First-principles data

- intermetallic Ru2AgNiAl4 (No. 99): HSEsol mean atomic volume 13.3 Å3/atom
- intermetallic Co2Ni3Pt5Cu6 (No. 1), P1 order with 41% unlike pairs: r2SCAN heat of formation -0.01 eV/atom
- W2RhNi8 (C2/m): HSE06 computed bandgap 0.00 eV
- intermetallic VCo7 (No. 187): PBEsol (remark: doubtful) polycrystalline transverse sound velocity 3.672 km/s, elastic Debye temperature θD 557.4 K
- potassium calcium bismuth oxide KCa2BiO5 (No. 71): HSE06 length of lattice vector a 4.152 Å, cell length b 6.021 Å, c lattice constant 11.08 Å, mass density 4.896 g/cc, average distance from each atom to its closest neighbor 2.212 Å
- C6H4INO (No. 4): DD-PBE0 computed minimum direct band gap 2.550 eV
- silver gold indium antimonide AgAu5In4Sb4 (No. 2), at 6 GPa: r2SCAN (remark: doubtful) first-shell In bond distance (max.) 2.905 Å
- SiSn (No. 82): r2SCAN polycrystalline transverse sound velocity 3.059 km/s, elastic Debye temperature θD 336.9 K
- M'-yttrium orthotantalate, +1.2% shear strain between [100] and [010]: HSE06 computed minimum direct band gap 6.148 eV, E(ε) − E(0) 0.406 meV atom⁻¹, shear stress component 0.885 GPa [measured: unstrained YTaO4 (C2/c): band gap 5.0 eV (transmittance)]
- Mn4NiC2As (No. 187), +1.6% biaxial strain in the (11-20) plane: LDA total magnetic moment per atom 0.95 μB per atom
- lead mercury sulfide Pb4HgS5 (No. 79): LAK direction-averaged hole mass mh (harmonic mean) 0.475 mₑ
- HfTi3Si2Ge2 (No. 6): PET-MAD-S 1.6 (machine-learned potential) (remark: without LO-TO splitting) maximum zone-center phonon frequency (no LO-TO splitting) 436 cm⁻¹